Crystal  Space group  System  Functional  Remark  Result  experiment
PbHg5Cd12Se6S12  Cm  (101)-oriented surface  r2SCAN+rVV10  -  specific surface energy 0.42 J/m2  -
Sc3Ti2N5  R-3m  -  r²SCAN  -  magnetic moment per atom 0.00 μB per atom  -
MoGeSb  P4/nmm  (110) surface  GGA-PBEsol  -  specific surface energy 0.83 J/m2  -
Hf4InGaN2  Pmmn  -  r²SCAN  -  E_f -1.16 eV atom⁻¹  -
BaPd3O4  Pm-3n  -  r²SCAN  -  crystal density 8.11 g/cc; signed distance to the hull of all other phases (positive above) 46 meV/atom; cohesive energy Ec 4.37 eV atom⁻¹  -
Hf6Pd2CuAl3  R-3m  -  r²SCAN  -  magnetic moment per atom 0.00 μB per atom  -
Ge2SiN4  Imma  -  r²SCAN  -  atomic volume 9.4 Å³/atom  -
Bi16GeSi11O47(O2)  P1  -  HSE  -  atomic volume 14.7 Å³/atom  -
RbPb2IBr4  I4/mcm  against: water  G0W0 from r2SCAN  -  theoretical Eg (G0W0) 4.11 eV  RbPb2IBr4 (alloy, tetragonal layered, RbPb2Br5 type, I4/mcm): optical gap 2.94 eV (optical absorption spectroscopy)
WReB4  Pmma  (001)-oriented surface  RPBE  -  RPBE-calculated carbon adsorption energy ΔE_C* 1.38 eV; RPBE-calculated oxygen adsorption energy ΔE_O* -0.48 eV; ΔE_C* − ΔE_O* (RPBE) 1.86 eV  -
CuBTe2  I-42d  -  HSE  -  theoretical VBM–CBM gap 1.78 eV  -
ScRu2Al2  I4/mmm  (001)-oriented surface, sites: 2  RPA, on RPBE's structures  -  ΔE_ads of CO at the RPA level -0.58 eV  -
InZr3N5  Cmcm  -  r²SCAN  -  atomic volume 12.7 Å³/atom  -
Ba2Ti3TaAs4O2  Cmmm  -  r²SCAN  -  crystal density 6.30 g/cc; signed distance to the hull of all other phases (positive above) 50 meV/atom; cohesive energy Ec 5.30 eV atom⁻¹; electronic density of states at the Fermi level N(EF) 0.31 per eV per atom  -
TaNi5Be2  Cmmm  -  r²SCAN  -  theoretical VBM–CBM gap 0.00 eV  -
double perovskite La2MgIrO6  -  (111)-oriented surface  band alignment (HSE06, as a correction to r2SCAN)  about 1.4 eV less on a face of like energy  lower of the electron and hole barriers from GaAs (HSE06, most stable facet) -0.07 eV  -